{"formula": "rhombohedral KNa₅Bi₂ intermetallic", "sg": "#166", "xc": "r²SCAN+rVV10", "V/N [Å³/atom]": 28}
{"formula": "monoclinic cesium thallium fluoride (CsTl₃F₄)", "sg": "#6", "xc": "r2SCAN", "calculated E_g (direct) [eV]": 3.75}
{"formula": "monoclinic rubidium sodium iridium oxide (RbNaIrO₄)", "sg": "#8", "xc": "r2SCAN", "net spin moment [μ_B/atom]": 0.0}
{"formula": "ZrVF6", "sg": "R-3", "xc": "r²SCAN+U", "V/N [Å³/atom]": 17, "experiment": "ZrVF6 (Fm-3m): volume 16.74 Å³/atom (diffraction)"}
{"formula": "cubic barium cobalt oxide (Ba₄Co₆O₁₃)", "sg": "#217", "xc": "r²SCAN+U", "largest local moment [Bohr magnetons]": 2.73, "μ_0M [T]": 0.00, "energy change from FM to the most stable non-FM ordering [meV per magnetic atom]": -272}
{"formula": "LuOF", "sg": "R-3m", "xc": "r²SCAN+D4", "mass per unit volume [g/cm^3]": 8.50, "formation energy ΔE_cp relative to the most competing phases [meV per atom]": 124}
{"formula": "LiGaS2", "sg": "Pna21", "xc": "HSE06", "calculated E_g (direct) [eV]": 4.25, "experiment": "optical gap 4.02 eV (at 80 K, from a Tauc plot of absorption, on a single crystal)"}
{"formula": "hexagonal cesium magnesium arsenide (CsMgAs)", "sg": "#194", "xc": "r²SCAN+rVV10", "net spin moment [μ_B/atom]": 0.0}
{"formula": "SrCaBr4", "sg": "R-3m", "xc": "HSE06", "calculated bandgap [eV]": 5.6}
{"formula": "hexagonal Ba₃IrN₃Si₃", "sg": "#176", "xc": "HSE06", "calculated E_g (direct) [eV]": 0.71}
{"formula": "trigonal MnFeAl intermetallic", "sg": "#156", "xc": "r2SCAN", "mass per unit volume [g/cm^3]": 5.76, "formation energy ΔE_cp relative to the most competing phases [meV per atom]": 24, "cohesive energy of the solid [eV per atom]": 4.03, "D(E_F) [per eV per atom]": 0.35}
{"formula": "Mg2CdSb2", "sg": "Cm", "xc": "HSE06", "calculated bandgap [eV]": 0.0}